compound, space group, case, theory, remark, result, measured
La2FeAlO6, P4/mmm, -, MACE-MPA-0 (machine-learned potential), -, volume 11.7 Å³ per atom, -
TaRuO4, P21/c, -, PBE, -, calculated band gap 0.00 eV, -
Mn3Sn, No. 194, -, PBE, -, largest spin moment on one atom 1.665 μB, "ordered moment = 3 μB (for Mn, by neutron diffraction)"
ordered Ga0.4Al0.6N, No. 160, shear strain of +1.5% between the [11-20] and [1-100] directions, PBEsol, -, mean distance to the nearest neighbour 1.900 Å; shortest distance from Al to its first shell of neighbours 1.887 Å; longest distance from Al to its first shell of neighbours 1.914 Å, -
InGaB2N4, Pm, -, LDA, -, mean electron effective mass 0.28 electron masses, -
Ba2LaTaO6, No. 12, -, HSE06@PBE, -, calculated band gap 5.36 eV, -
LuNi2B2C, No. 139, (110) in-plane biaxial strain of +0.5%, PBE, -, volume 10.7 Å³ per atom, -
w-BN, -, (0001) in-plane biaxial strain of +1.2%, PBE, without LO-TO splitting, highest zone-center phonon frequency 1097 cm⁻¹, "unstrained BN (hexagonal, AA' stacking, P63/mmc): highest zone-centre phonon = 1367 cm⁻¹ (infrared spectroscopy)"
GaB2N2P, No. 156, under 12 GPa, GLLB-SC, -, mean electron effective mass 0.44 electron masses, -
InAlSb2, P-4m2, -0.75% biaxial strain in the (001) plane, PBEsol, -, lattice constant a 4.439 Å; lattice constant c 6.353 Å; density 5.111 g/cm³; mean distance to the nearest neighbour 2.701 Å; shortest distance from Al to its first shell of neighbours 2.672 Å; longest distance from Al to its first shell of neighbours 2.672 Å, -
CoNiO2, No. 10, (001) in-plane biaxial strain of +2.4%, LDA, -, "largest spin moment on one atom 2.249 μB; energy relative to the unstrained cell 11.82 meV/atom; mean in-plane stress, positive in tension 8.552 GPa", -
DyMn6Ge4Si2, P6/mmm, -, PBE, -, lattice constant a 5.131 Å; lattice constant c 8.046 Å, -
ordered Mg0.5Zn0.5O, No. 123, -0.8% [110] uniaxial strain, PBE, -, "energy relative to the unstrained cell 0.378 meV/atom; uniaxial stress, positive in tension -1.409 GPa", -
ordered TiSi0.5Ge0.5, No. 12, (010) in-plane biaxial strain of -3.6%, MACE-MPA-0 (machine-learned potential), -, volume 14.9 Å³ per atom, -
NbMoN2, No. 51, -, PET-OMAD-S (machine-learned potential), -, volume 10.2 Å³ per atom, -
ordered InP0.4As0.4Sb0.2, No. 44, -, PET-MAD-S 1.6 (machine-learned potential), -, formation energy -0.33 eV per atom, -
beta-ZrSi, -, -, SevenNet-l3i5 (machine-learned potential), -, elastic Debye temperature 425.0 K, -
ScCu2InO4, No. 12, -, LDA, -, shear modulus (Hill average) 39.87 GPa; Young's modulus (Hill average) 109.9 GPa; Poisson's ratio (Hill average) 0.378; longitudinal speed of sound in a polycrystal 5.997 km/s; transverse speed of sound in a polycrystal 2.655 km/s, -
FeCoNi, P2/m, -0.8% uniaxial strain along [001], EAM (force field), -, "energy relative to the unstrained cell 0.564 meV/atom; uniaxial stress, positive in tension -2.111 GPa", -
Mg2SnCdO4, No. 123, -, PBE, -, density of states within about 0.2 eV of the Fermi level 0.101 states/eV per atom, -
CuAsH4, No. 65, -, rev-vdW-DF2, -, density of states at the Fermi level 0.171 states/eV per atom, -
Ba2ZrTiO6, P4/mmm, "+1.5% uniaxial strain along [110], other dimensions held", PBEsol, -, calculated smallest direct gap 1.956 eV, -
ZrO2, P42/nmc, -1.5% biaxial strain in the (001) plane, PBEsol, -, volume 10.8 Å³ per atom, unstrained ZrO2 (P42/nmc): volume = 11.13 Å³/atom (diffraction)
Ga3TeS2, -, "two-dimensional crystal, uniaxially strained in-plane by +3%, normal to a shortest lattice vector, remaining dimensions unchanged", HSE06@PBE, -, calculated smallest direct gap 2.143 eV, -